Calculated properties

With HSE06@PBE, we obtain for RbPbBr3 [Pm-3m] (at 2 GPa) a calculated energy gap of 1.22 eV.
With DFT-PBE, we obtain for Cs2KScI6 [Fm-3m] a calculated energy gap of 2.32 eV.
With LAK, we obtain for AuBiTe$_{2}$O$_{8}$ [P2] (P = 8 GPa) (remark: doubtful: the gap is so narrow that the bands may be crossed or inverted) a calculated energy gap of 0.12 eV.
Calculations on cubic perovskite PbSnO$_{3}$ (P = 5 GPa) with GW (G0W0 from PBE) yield a calculated energy gap of 3.06 eV. In experiments on PbSnO3 (Fd-3m) at ambient pressure, the band gap is 2.8 eV (powder, UV-vis diffuse reflectance).